Calculated properties

B3LYP predicts that tetragonal HgO₂₄Pb₇Ti₈ in P4mm has a volume per atom of 14.2 Å³/atom.

DFT (r2SCAN) predicts that monoclinic AgCuGeSe₃ in Cc has a volume per atom of 23.5 Å³/atom.

DFT (r2SCAN) predicts that tetragonal CEr₄Pb₂ in I4/mmm has a volume per atom of 25.5 Å³/atom.

r2SCAN+rVV10 predicts that orthorhombic GaIrLa₂ in Amm2 has a volume per atom of 25.4 Å³/atom.

r2SCAN+rVV10 predicts that hexagonal HfSe₃₆W₁₇ in P6̄m2 has a volume per atom of 20.8 Å³/atom.

DFT (r2SCAN) predicts that cubic AgLi₃ in Fm3̄m has a volume per atom of 16.7 Å³/atom.

DFT (r2SCAN) gives tetragonal HfSi₂Zr₂ in P4/mbm a volume per atom of 18.5 Å³/atom.

r2SCAN+rVV10 gives monoclinic La₃Nd₂Sn₄ in P2₁/c a volume per atom of 32.2 Å³/atom.

DFT (r2SCAN) gives tetragonal AgAs₃₂Be₁₆Sn₁₅ in P4̄ a volume per atom of 22.1 Å³/atom.

HSE06+D3 gives Ga(NO2)(NO3)4 in I-4 a volume per atom of 13.1 Å³/atom. As measured, Ga(NO2)(NO3)4 (C2) has a volume of 12.78 Å³/atom (173 K, diffraction).

DFT (r2SCAN) predicts that monoclinic ordered Mg₀.₄Zn₀.₆Se₀.₂S₀.₈ in Cm has a volume per atom of 21.4 Å³/atom.

DFT (r2SCAN) predicts that tetragonal MnZn₈ in I4/mmm has a volume per atom of 14.1 Å³/atom.

r2SCAN+rVV10 gives elpasolite Br₆Cs₂NaSc a volume per atom of 33.1 Å³/atom.

r2SCAN+rVV10 gives tetragonal EuSn₂Zn₂ in P4/nmm a volume per atom of 23.2 Å³/atom.

DFT (r2SCAN) gives tetragonal Ag₂BaTe₄Tl in I4mm a volume per atom of 31.3 Å³/atom.

HSE06+D3 predicts that orthorhombic BaCu₂Te₂ in Pnma has a volume per atom of 24.4 Å³/atom.

r2SCAN+rVV10 gives triclinic F₃₆MnMo₃O₄Sb₄ in P1 a volume per atom of 14.0 Å³/atom.

r2SCAN+rVV10 gives CrB-type ScSi in Cmcm a volume per atom of 18.0 Å³/atom.

DFT (r2SCAN) gives orthorhombic Au₃PbPd₄ in Fmmm a volume per atom of 16.9 Å³/atom.

DFT (r2SCAN) gives orthorhombic BaF₅Sb in Pbcm a volume per atom of 17.6 Å³/atom. Measurements on it find a volume of 17.44 Å³/atom (diffraction).

r2SCAN+rVV10 predicts that Al8Sb7N in C2 has a volume per atom of 25.7 Å³/atom.

DFT (r2SCAN) predicts that orthorhombic P₂Rb₂Sn in Ibam has a volume per atom of 34.3 Å³/atom.

r2SCAN+rVV10 predicts that orthorhombic B₄ReU in Pbam has a volume per atom of 10.3 Å³/atom.

r2SCANh gives cubic Ge₁₅MnO₄₈Sr₁₆ in Fm3̄m a volume per atom of 10.9 Å³/atom.

r2SCAN+rVV10 predicts that 312 MAX phase C₂GeTi₃ has a volume per atom of 12.2 Å³/atom.

r2SCAN+rVV10 predicts that wolframite-type MnO₄W has a volume per atom of 11.3 Å³/atom. In experiments on MnO4W (P2/c), the volume is 11.50 Å³/atom (diffraction).

r2SCAN+rVV10 predicts that monoclinic BaF₈Pm₂ in C2/m has a volume per atom of 14.8 Å³/atom.

DFT (r2SCAN) gives Th6MnTl2 in P-62m a volume per atom of 29.2 Å³/atom.

HSE06+D3 predicts that rhombohedral Cl₆HfNa₂ in R3̄ has a volume per atom of 24.7 Å³/atom.

DFT (r2SCAN) predicts that orthorhombic As₂Si₂Y₅ in Cmce has a volume per atom of 23.6 Å³/atom.

DFT (r2SCAN) gives orthorhombic BRh₃ in Pnma a volume per atom of 11.9 Å³/atom.

r2SCAN+rVV10 gives rhombohedral Pb₄S₅Sb₂Te₂ in R3̄m a volume per atom of 27.6 Å³/atom.